Calculated properties

## BeSnPSb (#9)
DFT (r2SCAN) results
lattice constant a: 8.136 Å
b lattice parameter: 8.130 Å
unit cell dimension c: 6.983 Å
D_calc: 4.922 g/cm3
average nearest-neighbour interatomic distance: 2.351 Å
angle between the a and c axes of the conventional cell: 125.0 deg

## Sc3Sn (Pm-3m)
MACE-MPA-0 (machine-learned potential) results
speed of sound (longitudinal, polycrystalline): 4.879 km/s
S-wave velocity of the polycrystalline material: 2.748 km/s
Debye temperature derived from elastic moduli: 318.7 K

## C4H10O (#1)
rVV10 results
remark: without LO-TO splitting
highest optical phonon frequency at Γ: 3296 cm^-1

## EuNiSn3 (#107)
DFT (PBEsol) results
average volume per atom: 23.2 Å³/atom

## Nb3Au (#223), -2.4% equibiaxial strain in (001)
AM05 results
electronic density of states near the Fermi level (within about 0.2 eV): 1.397 states/eV per atom

## CdH12TeO9 (#146)
DSH results
calculated direct gap E_g,dir: 7.963 eV

## LiAlSiGeO6 (#3), under biaxial strain of +1% in the (010) plane, other dimensions fixed
PBEsol+D3 results
calculated band gap: 4.25 eV

## W2Si3C5 (#44), under uniaxial strain of -3% in the [010] direction
DFT (r2SCAN) results
lattice constant a: 3.165 Å
b lattice parameter: 15.02 Å
unit cell dimension c: 4.782 Å
D_calc: 7.479 g/cm3
average nearest-neighbour interatomic distance: 1.917 Å
smallest first-neighbour distance of carbon: 1.885 Å

## TiV5W2 (#139)
hybrid DFT (HSE06) results
calculated band gap: 0.00 eV

## ilmenite NiTiO3 (R-3), +2% uniaxial strain along [0001]
rigid-ion Morse (force field) results
average volume per atom: 10.5 Å³/atom
expt.: unstrained NiTiO3 (R-3): volume = 10.08 Å³/atom (diffraction)

## C8H26Al2N4 (#2), +1% equibiaxial strain in (001)
HSE06+D3 results
maximum first-shell C–neighbour separation r_max: 1.102 Å

## Pb5Si4C3 (#6)
PET-OMat-S (machine-learned potential) results
bulk modulus B: 38 GPa

## n-butane (C4H10), P = 3 GPa
HSE06+D3 results
remark: doubtful
CBM effective mass: 1.77 mₑ

## Sc4SnSb2Se (#121)
DFT (r2SCAN) results
ΔH_f: -0.70 eV atom⁻¹

## W3VS6Se2 (#156), P = 1 GPa
r²SCAN+D3(BJ) results
ΔV/V: -2.043 %

## nickel niobate (NiNb2O6) (#113)
DFT (PBEsol) results
remark: doubtful
directional harmonic mean hole mass ⟨1/m_h*⟩⁻¹: 4.071 mₑ